First-principles data

Q: What does r²SCAN give for Sc<sub>2</sub>Cd<sub>3</sub>SiO<sub>8</sub> (Cm) (on the lattice of Cd3Ga2SiO8)?
A: The hole mass (harmonic mean over directions) is 1.346 m_e.

Q: What does PET-OMAD-S+D3(BJ) (machine-learned potential) give for α-HgI<sub>2</sub> (-2.4% biaxial strain in the (001) plane)?
A: The energy relative to the unstrained cell is 2.527 meV/atom and the mean in-plane stress, positive in tension is -0.468 GPa.

Q: What does PET-OMat-S (machine-learned potential) give for Pt<sub>8</sub>Ge<sub>3</sub>Si<sub>5</sub> (Cm) (remark: without LO-TO splitting)?
A: The top optical phonon is 383 cm-1.

Q: What does GGA-PBEsol give for Ca2Sn2Se3Te3 (Cm)?
A: The density is 5.279 g/cm³, the mean distance to the nearest neighbour is 2.814 Å, the lattice constant a is 16.49 Å, the lattice constant b is 5.112 Å, the lattice constant c is 7.059 Å and the β of the conventional cell is 97.81 °.

Task: estimate the RPBE+D3 result for rock salt AgCl.
Answer: volume 22.3 Å³/atom
In experiments on AgCl (Fm-3m), the volume is 21.33 Å³/atom (diffraction).

Q: What does SCAN give for Ta<sub>3</sub>Si<sub>4</sub>C<sub>5</sub>Ge<sub>2</sub> (Cm) (remark: doubtful: it includes the strain energy of another functional's geometry)?
A: The energy of formation is 0.18 eV/atom.

Q: What does GGA-PBE give for Ni<sub>3</sub>PtGeSi<sub>3</sub> (Pm) (+1% biaxial strain in the (010) plane)?
A: The density of states within about 0.2 eV of the Fermi level is 0.321 states/eV per atom, the energy relative to the unstrained cell is 1.589 meV/atom and the mean in-plane stress, positive in tension is 1.895 GPa.

Task: estimate the GGA-PBEsol result for Pd<sub>4</sub>CaBaP<sub>4</sub> (I4/mmm).
Answer: volume 17.6 Å³/atom

Q: What does SevenNet-0 (machine-learned potential) give for W<sub>2</sub>S<sub>3</sub>Se (P-6m2) (P-6m2 order with 15% unlike pairs) (remark: doubtful: it includes the strain energy of another functional's geometry)?
A: The energy of formation is -0.80 eV/atom.

Q: What does GGA-PBE give for Ni<sub>4</sub>SiGe<sub>3</sub> (Pm)?
A: The volume is 13.6 Å³/atom.

Task: estimate the r²SCAN result for simple cubic Bi (Pm-3m) (started as Pm-3m) (remark: doubtful).
Answer: density of states within about 0.4 eV of the Fermi level 0.527 states/eV per atom

Task: estimate the PET-MAD-S 1.6 (machine-learned potential) result for Pb2Sn8Se5Te5 (Cm) (-2.4% biaxial strain in the (001) plane).
Answer: volume 30.1 Å³/atom

Task: estimate the GGA-PBE result for SnInCdAu<sub>2</sub> (P-6m2).
Answer: computed band gap 0.00 eV

Task: estimate the MACE-MPA-0 (machine-learned potential) result for rutile HfO2 (P42/mnm).
Answer: shear modulus (Hill average) 103.4 GPa, Young's modulus (Hill average) 266.6 GPa, elastic constant C11 265.3 GPa, elastic constant C12 177.0 GPa, elastic constant C13 148.2 GPa and elastic constant C33 455.3 GPa
Experiment gives HfO2 (P21/c) a shear modulus of 109.2 GPa (powder, sonic resonance at room temperature) and a Young's modulus of 283.6 GPa (powder, sonic resonance at room temperature).

Task: estimate the GLLB-SC result for Al<sub>2</sub>GaBAs<sub>4</sub> (Cm) (+1.6% uniaxial strain along [100]).
Answer: computed band gap 0.62 eV

Task: estimate the rSCAN result for CoB (Pnma) (at 5 GPa) (remark: doubtful).
Answer: density of states within about 0.2 eV of the Fermi level 0.171 states/eV per atom